{"compound": "ZnO", "space_group": "P63mc", "system": "+1% biaxial strain in the (11-20) plane", "method": "DFT-LDA", "theoretical E_g [eV]": 0.81, "expt.": "unstrained ZnO (adamantine, P63mc): band gap = 3.3 eV (300 K)"}
{"compound": "triclinic InPS₃Se", "space_group": "P1", "system": "ε_[001] = +3%, uniaxial", "method": "hybrid DFT (HSE06)", "theoretical E_g [eV]": 3.16}
{"compound": "tetragonal ZrTiPd₂Si₄", "space_group": "P4mm", "method": "BLYP", "theoretical E_g [eV]": 0.00}
{"compound": "Al2GeO5", "space_group": "Cmcm", "method": "DSH", "theoretical E_g [eV]": 7.92}
{"compound": "monoclinic InB₂NSb₂", "space_group": "Cm", "method": "HSE03", "theoretical E_g [eV]": 0.00}
{"compound": "orthorhombic Co₂Ni₂AsP", "space_group": "Imma", "method": "vdW-DF2", "theoretical E_g [eV]": 0.00}
{"compound": "2H-SiC", "system": "applied [112̄0]–[11̄00] shear of +2.4%", "method": "DSH", "theoretical E_g [eV]": 3.32, "expt.": "unstrained SiC (2H, P63mc): band gap = 3.2 eV"}
{"compound": "rhombohedral Hf₃Al₄B₂", "space_group": "R32", "method": "DFT (PBEsol)", "theoretical E_g [eV]": 0.00}
{"compound": "cubic In₄P₃Sb", "space_group": "P4̄3m", "method": "hybrid DFT (HSE06)", "theoretical E_g [eV]": 0.68}
{"compound": "orthorhombic Sc₃AlO", "space_group": "Cmmm", "method": "DFT (r2SCAN)", "theoretical E_g [eV]": 0.00}
{"compound": "tetragonal Ca₂Li₂SeTeF₂", "space_group": "P4mm", "method": "HISS", "theoretical E_g [eV]": 3.17}
{"compound": "Rb4SSe", "space_group": "R-3m", "method": "hybrid DFT (HSE06)", "theoretical E_g [eV]": 2.85}
{"compound": "trigonal Ba₃OS₂", "space_group": "P3̄m1", "method": "DD-RSH-CAM", "theoretical E_g [eV]": 3.74}
{"compound": "trigonal InAl₃Sb₄", "space_group": "P3m1", "system": "under biaxial strain of +1% in the (112̄0) plane", "method": "PBE0", "theoretical E_g [eV]": 1.82}
{"compound": "CdZn3S3Te", "space_group": "P3m1", "system": "at 1 GPa", "method": "DFT (PBEsol)", "theoretical E_g [eV]": 0.18}
{"compound": "orthorhombic Mo₂RhPt", "space_group": "Pmmm", "method": "GAM", "theoretical E_g [eV]": 0.00}
{"compound": "tetragonal Ta₆Mn₄CoPd", "space_group": "I4/mmm", "method": "DFT (PBEsol)", "theoretical E_g [eV]": 0.00}
{"compound": "cubic Cs₂SCl₆", "space_group": "Fm3̄m", "method": "hybrid DFT (HSE06)", "theoretical E_g [eV]": 3.06}
{"compound": "ZnCN2", "space_group": "R-3m", "method": "GW (G0W0 from r2SCAN)", "theoretical E_g [eV]": 3.91, "expt.": "ZnCN2 (I-42d): band gap = 4.32 eV (indirect gap)"}
{"compound": "Zr3N4", "space_group": "R-3m", "system": "+0.8% biaxial strain in the (0001) plane", "method": "GW (G0W0 from HSE06)", "theoretical E_g [eV]": 1.77, "expt.": "unstrained Zr3N4 (cubic Th3P4 type, I-43d): band gap = 1.6 eV (direct; spectroscopy combined with theory, soft X-ray spectroscopy)"}
{"compound": "rhombohedral Ga₂O₃", "space_group": "R3̄", "system": "under 9 GPa", "method": "hybrid DFT (HSE06)", "theoretical E_g [eV]": 5.03, "expt.": "Ga2O3 (β, C2/m) at ambient pressure: band gap = 4.85 eV (approximate)"}
{"compound": "orthorhombic Zn₂PtO₄", "space_group": "Cmmm", "method": "hybrid DFT (HSE06)", "theoretical E_g [eV]": 3.06}
{"compound": "Sc5RuAl4", "space_group": "P4/mmm", "method": "HSEsol", "theoretical E_g [eV]": 0.00}
{"compound": "tetragonal Si₃GeS₈", "space_group": "I4̄2m", "method": "HSE06+D3(BJ)", "theoretical E_g [eV]": 2.36}
{"compound": "monoclinic AgCuZn₄", "space_group": "C2/m", "method": "vdW-DF-cx", "theoretical E_g [eV]": 0.00}
{"compound": "monoclinic Li₂LaBiSe₃S", "space_group": "Pm", "method": "DFT (PBEsol)", "theoretical E_g [eV]": 1.53}
{"compound": "rhombohedral TiNiSi₄", "space_group": "R3̄m", "system": "ε = +1.5% along [112̄0], all other strain components zero", "method": "hybrid DFT (HSE06)", "theoretical E_g [eV]": 0.00}
{"compound": "hexagonal CsCaCO₃F", "space_group": "P6̄m2", "system": "fixed CsPbCO₃F cell", "method": "DFT-LDA", "theoretical E_g [eV]": 3.77}
{"compound": "theta-TaN", "system": "biaxially strained by +1.5% in the (101̄0) plane, cell otherwise fixed", "method": "MS-B86bl", "theoretical E_g [eV]": 0.00, "expt.": "unstrained TaN (ε, hexagonal, P-62m): band gap = 0 eV (a metal, no gap)"}
{"compound": "Ta4Pd5Pt", "space_group": "Cmmm", "method": "hybrid DFT (HSE06)", "theoretical E_g [eV]": 0.00}
{"compound": "Cs2AuH5", "space_group": "I4mm", "method": "HISS", "theoretical E_g [eV]": 2.59}
{"compound": "tetragonal TiRhAl₅", "space_group": "P4/mmm", "method": "WC", "theoretical E_g [eV]": 0.00}